* NbSSe (P-3m1), P-3m1 chemical order, 15% hetero-pairs: GFN1-xTB (tight binding) V/N 16.7 A^3/atom
* Li2TbMn6Cu3 (Ama2): GGA-PBE V/N 15.2 A^3/atom
* CGeSi<sub>2</sub> (R3m), biaxially strained by +1% in the (0001) plane: GGA-PBE V/N 15.6 A^3/atom
* LiAuO (lithium gold oxide) (Fddd), ε_[100] = -2.25%, uniaxial: MACE-MPA-0 (machine-learned potential) V/N 13.2 A^3/atom
* chalcopyrite magnesium silicon nitride, ε_[110] = -0.75%, uniaxial: PET-MAD-S 1.6 (machine-learned potential) V/N 10.5 A^3/atom
* HfTi<sub>2</sub>NbN<sub>4</sub> (hafnium titanium niobium nitride) (P2/m), at 4 GPa: MACE-MPA-0 (machine-learned potential) V/N 10.3 A^3/atom
* Sr<sub>2</sub>HfSnO<sub>6</sub> (strontium hafnium tin oxide) (Fm-3m), at 3 GPa: MACE-MPA-0 (machine-learned potential) V/N 13.7 A^3/atom
* InGaAlN<sub>3</sub> (indium gallium aluminum nitride) (P3m1), biaxially strained by -0.75% in the (11-20) plane: PET-OMat-S (machine-learned potential) V/N 10.3 A^3/atom
* Ba<sub>3</sub>NP (Pm-3m): GGA-PBEsol V/N 30.9 A^3/atom
* zinc-blende ZnS (F-43m), -2.4% biaxial strain in the (001) plane: DFT-LDA V/N 18.2 A^3/atom; vs measured: unstrained ZnS (F-43m): volume = 19.09 Å³/atom (diffraction)
* CGe<sub>3</sub> (P3m1): GFN1-xTB (tight binding) V/N 18.4 A^3/atom
* B2 PdTi (Pm-3m): optB88-vdW V/N 15.9 A^3/atom; vs measured: volume = 16.08 Å³/atom (diffraction)
* Fe<sub>3</sub>Co<sub>2</sub>Pt intermetallic (P4/mmm), biaxially strained by -0.75% in the (001) plane: GGA-PBEsol V/N 11.8 A^3/atom
* TaNbO<sub>5</sub> (tantalum niobium oxide) (Pm): PET-MAD-S 1.6 (machine-learned potential) V/N 13.8 A^3/atom
* SnTi<sub>2</sub>O<sub>6</sub> (tin titanium oxide) (C2), biaxially strained by +0.5% in the (001) plane: rigid-ion Morse (force field) (remark: doubtful: this method may have relaxed the cell to another structure than the given one) V/N 20.8 A^3/atom
* BGa<sub>3</sub>P<sub>4</sub> (R3m): GGA-PBE V/N 18.5 A^3/atom
* Cd2BiCl (R-3m): GGA-PBE V/N 29.2 A^3/atom
* CoAl<sub>5</sub> intermetallic (R-3c): GGA-PBEsol V/N 14.4 A^3/atom
* SrCaZr2O6 (I-42m), -2% uniaxial strain along [001]: GGA-PBEsol V/N 13.2 A^3/atom
* SrNbO3 (Imma): GGA-PBEsol V/N 12.9 A^3/atom; vs measured: SrNbO3 (Pnma): volume = 13.07 Å³/atom (diffraction)
* zinc metavanadate (C2), ε_[001] = +1%, uniaxial: GGA-PBEsol V/N 13.2 A^3/atom; vs measured: unstrained ZnV2O6 (C2): volume = 11.07 Å³/atom (diffraction)
* InGa<sub>2</sub>N<sub>3</sub> (indium gallium nitride) (P3m1), ε_[1-100] = -2.4%, uniaxial: GFN1-xTB (tight binding) V/N 14.1 A^3/atom
* Ga<sub>2</sub>AlP<sub>3</sub> (gallium aluminum phosphide) (P3m1): GGA-PBEsol V/N 20.2 A^3/atom
* NiAgCu<sub>2</sub>In<sub>2</sub> intermetallic (P-6m2): PET-OMat-S (machine-learned potential) V/N 16.2 A^3/atom